With PBEsol, we obtain for AuCu3-type Pd3Yb a mean atomic volume of 16 Å^3/atom. In experiments on it, the volume is 16.44 Å³/atom (diffraction).